DFT results

formula  space group  case  functional  remark  result  observed
TaWO4  Pmmm  -  r2SCAN meta-GGA  -  density 10.36 g/cm³; mean distance to the nearest neighbour 1.991 Å; lattice constant a 2.774 Å; lattice constant b 7.035 Å; lattice constant c 7.041 Å; mean distance from W to its 6 nearest neighbours 2.037 Å  -
Ga3V3N8  Pm  neutral N vacancy (site 5 of 8), 28-atom cell  revPBE  -  net spin moment of the cell 1 μB; largest spin moment on one atom 0.420 μB  -
Ge4Se3S  -  sheet  DFT (PBE)  -  mean distance to the nearest neighbour 2.492 Å; height between the outermost atoms 2.594 Å; lattice constant a 7.849 Å; lattice constant b 8.535 Å; mean distance from Se to its 3 nearest neighbours 2.622 Å; mean distance from S to its 3 nearest neighbours 2.473 Å  -
trigonal SnTi3S8  P-3m1, #164  2D slab, N = 2 layers  r2SCAN+rVV10  -  ionization potential 6.4 eV  -
monoclinic WGeSi  Cm, #8  -  DFT-LDA  doubtful: it includes the strain energy of another functional's geometry  formation energy -0.2 eV per atom  -
(010)-oriented orthorhombic Ga3P2As surface  Imm2, #44  17.5 Å slab  HSE06@PBE  -  calculated smallest direct gap 2.203 eV  -
rhombohedral MoTiC2  R-3m, #166  point defect Cl_C, 1/14 substitution  r2SCAN meta-GGA  -  lattice constant a 3.104 Å; lattice constant c 15.32 Å; mean distance from the doped site to its 6 nearest neighbours 2.466 Å; change in volume per atom 4.360 %  -
cubic ordered Ta0.5Nb0.5Co2  F-43m, #216  neutral point defect V_Nb, 24-atom supercell, elemental reference states  DFT (PBEsol)  -  formation energy 2.7 eV  -
(11-20)-oriented rhombohedral CrAgSe2 surface  R3m, #160  7.5 Å slab  DFT (PBE)  -  mean distance to the nearest neighbour 2.478 Å; distance between the film's outermost nuclei 5.995 Å; shortest distance between two atoms 2.413 Å  -
rhombohedral Sc2SeTe2  R-3m, #166  2D slab, N = 2 layers  DFT-LDA  -  work function 5.4 eV  -
orthorhombic Sn2CuAu  Pnnm, #58  -  PET-OMat-S (machine-learned potential)  -  lowest optical phonon at the zone centre (negative if imaginary) 50.74 cm⁻¹  -
orthorhombic PbSr  Cmcm, #63  -  DFT (PBE)  -  density of states within about 0.2 eV of the Fermi level 0.445 states/eV per atom; mean Fermi velocity 4.907 10⁵ m/s  -
(11-20)-oriented rhombohedral ordered InP0.5Sb0.5 surface  R3m, #160  8.8 Å slab  PBE+D3  -  ionization potential 4.8 eV  -
rhombohedral Sb2Se3  R-3m  sheet, 1 layer  SevenNet-l3i5+D3(BJ) (machine-learned potential)  -  cleavage energy 0.4 J/m²  -
(10-10)-oriented 2H-SiC surface  -  13.4-Å-thick slab passivated with hydrogen  DFT (PBE)  -  electron affinity 2.3 eV  -
Nb2CN  Pm  -  DFT (PBEsol)  -  density of states within about 0.4 eV of the Fermi level 0.419 states/eV per atom  -
cubic SnAuNi2  Fm-3m, #225  -  DFT (PBE)  without LO-TO splitting  highest zone-center phonon frequency 185 cm⁻¹  -
cubic Co3Fe5  Im-3m, #229  -  AM05  -  density of states within about 0.4 eV of the Fermi level 0.702 states/eV per atom; spin polarisation near the Fermi level -42.26 %; largest spin moment on one atom 2.637 μB  -
monoclinic ordered Cd0.5Mg0.5Cl2  C2/m, #12  2D slab, layer count 1  PBE+D3(BJ)  -  cleavage energy 0.2 J/m²  -
monoclinic Al4InScN6  Cm, #8  -  DFT-LDA  doubtful: it includes the strain energy of another functional's geometry  formation energy -1.7 eV per atom  -
tetragonal CoFeMo4B4  P4/m, #83  -  DFT (PBEsol)  -  net magnetic moment 0.2 μB per atom  -
hexagonal ordered W0.4Mo0.6N  P-6m2, #187  neutral point defect W_Mo (site 1 of 2), supercell size: 40 atoms  DFT (PBEsol)  -  density of states within about 0.4 eV of the Fermi level 0.538 states/eV per atom  -
α-AlNaO2  R-3m, #166  neutral point defect V_Al, biaxially strained by +1.2% in the (0001) plane (ordered-cell indices), supercell of 28 atoms, chemical potentials of the pure elements  PBE+D3(BJ)  doubtful: it includes the strain energy of another functional's geometry  formation energy 11.5 eV  -
cubic ordered Si0.875Ge0.125  P-43m, #215  -  HSE06@PBE  -  calculated widest gap near the Fermi level 0.960 eV; calculated gap between filled and empty levels 0.960 eV  -
(010)-oriented monoclinic ordered Si0.5Sn0.5 surface  Cm, #8  8.4-Å-thick slab passivated with hydrogen  r2SCAN meta-GGA  -  electron affinity 3.5 eV  -
orthorhombic NaKTe  Pnma, #62  -  DFT-LDA  -  calculated smallest direct gap 1.780 eV  -
(11-20)-oriented rhombohedral PbMgSSe surface  R3m, #160  6.1 Å slab  DFT (PBEsol)  -  ionization potential 4.5 eV  -
(001)-oriented diamond cubic Si surface  -  12.2-Å-thick slab passivated with hydrogen  DFT (PBEsol)  -  ionization potential 4.9 eV  -
trigonal WSSe  P-3m1, #164  -  HSE03  -  calculated widest gap near the Fermi level 1.112 eV; calculated gap between filled and empty levels 1.112 eV  WSSe (P3m1): optical gap = 1.84 eV (film, 1 layer, photoluminescence band centre)
(010)-oriented m-HfO2 surface  -  7.8 Å slab  r2SCAN meta-GGA  -  ionization potential 3.9 eV  -
(001)-oriented tetragonal CuHfGe surface  I4/mmm, #139  6.7 Å slab  revPBE  -  calculated band gap 0.0 eV  -
(010)-oriented monoclinic ordered Mg0.5Zn0.5O surface  Cm, #8  8.3 Å slab  DFT-LDA  -  electron affinity 3.5 eV  -